DFT results

We ran rev-vdW-DF2 on MoVNbO<sub>8</sub> in #8 and found that its calculated band gap is 0.98 eV.
We ran LDA on CuAg<sub>3</sub>Cl<sub>2</sub>Br<sub>2</sub> in #166 and found that its V/N is 19.2 Å3/atom.
We ran MACE-MPA-0 (machine-learned potential) on MgZnGa4O8 in F-43m (remark: without LO-TO splitting) and found that its ω<sub>max</sub>(Γ) is 651 1/cm.
When B2 AuCs is calculated with PET-MAD-S 1.6 (machine-learned potential), the V/N is 38.5 Å3/atom. Experimentally, it has a volume of 38.71 Å³/atom (diffraction).
We ran SevenNet-0 (machine-learned potential) on In<sub>3</sub>Fe<sub>6</sub>LiSb<sub>3</sub> in #187 and found that its V/N is 16.9 Å3/atom.
We ran rigid-ion Morse (force field) on SrAl2ZrO6 in Imm2 (at 3 GPa) and found that its V/N is 10.3 Å3/atom.
When Pt2Ni2Ga3Al3 in Pm is calculated with PBE (remark: without LO-TO splitting), the ω<sub>max</sub>(Γ) is 361 1/cm.
When In3GaSe3S in P3m1 is calculated with SevenNet-l3i5+D3(BJ) (machine-learned potential), the compression modulus is 31 GPa.
When CoIrRuNb in #47 is calculated with r2SCAN, the V/N is 13.8 Å3/atom.
When WMoIr2Co4 in Amm2 is calculated with PBEsol, the V/N is 12.4 Å3/atom.
We ran PW91 on TiFe<sub>2</sub>PbO<sub>6</sub> in #146 and found that its harmonic average of the effective mass of holes over crystal directions is 1.946 m0 and its largest local magnetic moment (spin contribution) is 3.750 μ_B.
When TiSnC<sub>2</sub> in #166 (cell parameters taken from SnTiN<sub>2</sub>) is calculated with LDA, the calculated band gap is 0.00 eV.
We ran PBEsol on ordered Zr<sub>0.5</sub>Ti<sub>0.5</sub>Si in #11 (+3% (100) biaxial strain) and found that its density of states within about 0.2 eV of the Fermi energy is 0.296 states/eV per atom, its strain-induced change in total energy is 26.41 meV atom⁻¹ and its mean in-plane stress (negative in compression) is 8.348 GPa.
We ran r2SCAN+rVV10 on ordered VS<sub>1.5</sub>Te<sub>0.5</sub> in #156 (cell parameters taken from Mo<sub>2</sub>S<sub>3</sub>Te) and found that its magnetic moment is 0.31 Bohr magnetons per atom.
We ran PBEsol on Ga<sub>4</sub>P<sub>2</sub>AsSb in #25 (-2% (100) biaxial strain) and found that its calculated lowest direct bandgap is 0.391 eV.
We ran GFN1-xTB (tight binding) on Ag<sub>3</sub>IBr<sub>2</sub> in #164 and found that its V/N is 26.4 Å3/atom.
We ran PET-OMAD-S (machine-learned potential) on HfMg<sub>4</sub>SiO<sub>8</sub> in #12 (ε = +2% along [010], all other strain components zero) and found that its strain-induced change in total energy is 3.110 meV atom⁻¹ and its longitudinal stress in uniaxial tension (+) or compression (−) is 4.601 GPa.
We ran PBEsol on a free-standing 2D crystal of SnNbS<sub>4</sub> (+1.5% in-plane uniaxial strain perpendicular to the shortest lattice vector, other dimensions fixed) and found that its vacuum work function is 5.72 eV.
When a free-standing 2D crystal of GaIn<sub>2</sub>Se<sub>4</sub> (-1.5% in-plane biaxial strain) is calculated with RPBE, the density of states within about 0.2 eV of the Fermi energy is 0.444 states/eV per atom.
We ran PBEsol on rosiaite-type SrSb<sub>2</sub>O<sub>6</sub> (uniaxial strain ε = -1% along [0001]) and found that its harmonic average of the effective mass of holes over crystal directions is 3.485 m0, its strain-induced change in total energy is 0.490 meV atom⁻¹ and its longitudinal stress in uniaxial tension (+) or compression (−) is -0.845 GPa.
When Pd<sub>4</sub>MnMgLi<sub>2</sub> in #166 (-3.6% (0001) biaxial strain) is calculated with PBE, the magnetic moment is 0.56 Bohr magnetons per atom.
When Ge2Sb2S5 in Cm (+2% biaxial strain in the (001) plane) is calculated with r2SCAN, the longest S bond length in the first coordination shell is 3.224 Å and the out-of-plane strain ε<sub>⊥</sub> for the (001) orientation is -1.100 %.
We ran TPSS on ordered Al<sub>0.5</sub>Ga<sub>1.5</sub>O<sub>3</sub> in #8 (+0.75% (001) biaxial strain) and found that its calculated lowest direct bandgap is 2.767 eV. As measured, Al0.5Ga1.5O3 (alloy, monoclinic beta, C2/m) has a band gap of 5.15 eV (film, XPS energy loss onset).
When cubic Co<sub>3</sub>O<sub>4</sub> (+1.6% (111) biaxial strain) is calculated with PBEsol, the a-axis lattice constant is 8.016 Å, the density ρ is 6.215 g/cm3, the mean nearest-neighbor separation is 1.904 Å, the shortest O–neighbor distance in the first coordination shell is 1.901 Å, the longest O bond length in the first coordination shell is 1.918 Å and the out-of-plane strain ε<sub>⊥</sub> for the (111) orientation is -1.605 %. In the lab, unstrained Co3O4 (Fd-3m) shows a density of 6.07 g/cm³ (288 to 298 K). In the lab, unstrained Co3O4 (spinel, Fd-3m) shows a = 8.083 Å.
We ran PBEsol on In<sub>2</sub>AgNiPd in #156 (-1.5% (0001) biaxial strain) and found that its density of states within about 0.2 eV of the Fermi energy is 0.515 states/eV per atom, its strain-induced change in total energy is 5.607 meV atom⁻¹ and its mean in-plane stress (negative in compression) is -3.276 GPa.
When V<sub>2</sub>Se<sub>5</sub> in #139 (pressurized to 4 GPa) is calculated with PET-MAD-S 1.6 (machine-learned potential), the V/N is 31.0 Å3/atom.
When NbScSi<sub>2</sub> in #26 is calculated with revPBE, the density of states within about 0.2 eV of the Fermi energy is 0.265 states/eV per atom.
We ran rigid-ion Morse (force field) on ZnSiO<sub>3</sub> in #155 and found that its lowest zone-center optical phonon frequency (negative if imaginary) is 146.2 1/cm.
When ordered InGa0.5Al0.5O3 in No. 187 is calculated with PBEsol, the C<sub>13</sub> is 131.3 GPa, the C<sub>33</sub> is 289.5 GPa, the C<sub>44</sub> is 98.76 GPa, the isotropic Poisson ratio (VRH) is 0.310, the polycrystalline P-wave velocity is 6.883 km s⁻¹ and the aggregate shear-wave velocity V<sub>S</sub> is 3.610 km s⁻¹.
We ran PBE on Li2SrGeS4 in I-42m and found that its calculated band gap is 2.07 eV. In the lab, it shows a band gap of 3.75 eV (tetragonal).
When ScInH2F2 in R3m (on the lattice of ScAuH2F2) is calculated with LDA, the calculated band gap is 0.48 eV.
When HgNiF<sub>3</sub> in #221 is calculated with PBE+U, the density of states within about 0.2 eV of the Fermi energy is 0.461 states/eV per atom, the electron spin polarization in an energy window around E<sub>F</sub> is 4.05 % and the largest local magnetic moment (spin contribution) is 1.871 μ_B.